Computed values

We ran rVV10 on an isolated sheet of Nb2FeS6 [#12] (number of layers: 2) and found that its cleaving energy is 0.46 J m⁻².
We ran TASK on cotunnite HfO2 [#62] and found that its calculated largest spacing between adjacent energy levels near the Fermi level is 4.672 eV and its calculated occupied-unoccupied gap is 4.672 eV. Experimentally, HfO2 (phase not stated) has a band gap of 5.8 eV.
We ran MACE-MPA-0 (machine-learned potential) on TiZr2N3 [#190] and found that its transverse sound velocity vt of the polycrystalline aggregate is 3.996 km/s and its Debye temperature from elastic wave velocities is 576.3 K.
When a thin (001)-oriented layer of Y2Sb (thickness ~8 Å, Sc replacing the outermost Y atoms) is calculated with HSE, the WF is 2.88 eV.
We ran BLYP on the (0001) Cu8Ag surface [#148] (t_film = 18.8 Å) and found that its average DOS within approximately ±0.2 eV of the Fermi level is 0.295 states/eV per atom.
When the (110) RuWTa4 surface [#123] (t_film = 4.5 Å) is calculated with r²SCAN, the average distance from each atom to its closest neighbor is 2.584 Å, the slab thickness between the outermost nuclei is 2.160 Å and the shortest nearest-neighbor distance is 2.532 Å.
We ran GGA-PBEsol on LiUN2 [I41/amd] and found that its a-axis lattice constant is 4.324 Å, its cell parameter along the c axis is 11.02 Å, its density is 8.805 g/cm3, its average distance from each atom to its closest neighbor is 2.209 Å and its shortest nearest-neighbor distance is 2.209 Å. In the lab, LiUN2 (I41/amd) shows a = 4.391, c = 11.044 Å (diffraction).
When Ca5Au4Ge [P4/mmm] is calculated with TM (remark: doubtful: it includes the strain energy of another functional's geometry), the E_f is -0.61 eV per atom.
When Al2Pd4La [#139] is calculated with PET-OMat-S (machine-learned potential), the polycrystalline shear modulus in the Voigt-Reuss-Hill approximation is 32.61 GPa, the E_VRH is 89.62 GPa, the stiffness matrix element C11 is 187.3 GPa, the stiffness matrix element C12 is 111.0 GPa, the stiffness matrix element C13 is 67.93 GPa and the stiffness matrix element C33 is 200.9 GPa.
We ran HISS on the (100) orthorhombic perovskite InYO3 surface (t_film = 11.6 Å) and found that its ionization energy is 7.32 eV.
We ran LDA on an isolated sheet of NbTe2 [#194] (number of layers: 2) and found that its average DOS within approximately ±0.2 eV of the Fermi level is 0.831 states/eV per atom.
When the (110) surface of Pt2NiAg [P4/mmm] (5.8 Å film) is calculated with optPBE-vdW, the magnetic moment is 0.24 Bohr magnetons per atom.